Simulation summary

formula, symmetry, case, experiment, method, result
cubic ordered Zn₀.₇₅Cd₀.₂₅Te, P4̄3m, -, -, DFT-LDA, density 5.995 g/cm³; mean distance to the nearest neighbour 2.626 Å; lattice constant a 6.099 Å; mean distance from Cd to its 4 nearest neighbours 2.742 Å; mean distance from Zn to its 4 nearest neighbours 2.609 Å
tetragonal CaN₂ (calcium pernitride), I4/mmm, -, -, GGA-PBEsol, density of states within about 0.2 eV of the Fermi level 0.430 states/eV per atom; mean Fermi velocity 5.646 10⁵ m/s
orthorhombic Ir₂Co₃, Immm, -, -, PET-OMat-S (machine-learned potential), energy of formation 0.05 eV per atom
LaMnAs, P4/nmm, -, -, SevenNet-0 (machine-learned potential), lowest optical phonon at the zone centre (negative if imaginary) 48.77 cm⁻¹
TiTa2N3, I4/mmm, "(001) surface, 13.0 Å film", -, GGA-PBEsol, density of states within about 0.2 eV of the Fermi level 0.439 states/eV per atom
orthorhombic ordered HfSn₀.₅Ge₀.₅O₄, Immm, "V_O× center (next to 2 Hf and 1 Sn), 36-atom supercell, elemental reference states", -, GGA-PBEsol, defect formation energy 4.53 eV
L12-ordered NiPt₃, -, "Ru_Ni center, 1-in-8 replacement", -, SevenNet-0 (machine-learned potential), substitution energy 0.64 eV
monoclinic Ge₂SiN₄, P2₁/m, "Al_Ge center (site 2 of 2), 1-in-8 replacement", -, HSE, computed widest gap near the Fermi level 3.628 eV; computed gap between filled and empty levels 0.000 eV; net spin moment of the cell 1 μB; largest spin moment on one atom 0.218 μB
1T-tin(IV) selenide, -, "two-dimensional structure, 4L", SnSe2 (P-3m1): electron affinity 5.18 eV (n-type), HSE06@PBE, electron affinity 5.11 eV
tetragonal CdCuF₄, I4/mcm, -, "a = 5.328, c = 10.32 Å (293 K, diffraction)", GGA-PBE, lattice constant a 5.449 Å; lattice constant c 10.42 Å
monoclinic ordered Mg₀.₅Zn₀.₅O, Cm, "(010)-oriented surface, 6.5 Å slab", -, GGA-PBE, ionization potential 5.68 eV
tetragonal CoAgAl₂, P4/mmm, "Co_Ag× center, biaxially strained by -2.4% in the (001) plane (ordered-cell indices), supercell of 32 atoms", -, GGA-PBEsol, density of states within about 0.4 eV of the Fermi level 0.455 states/eV per atom; spin polarisation near the Fermi level 9.29 %; largest spin moment on one atom 0.321 μB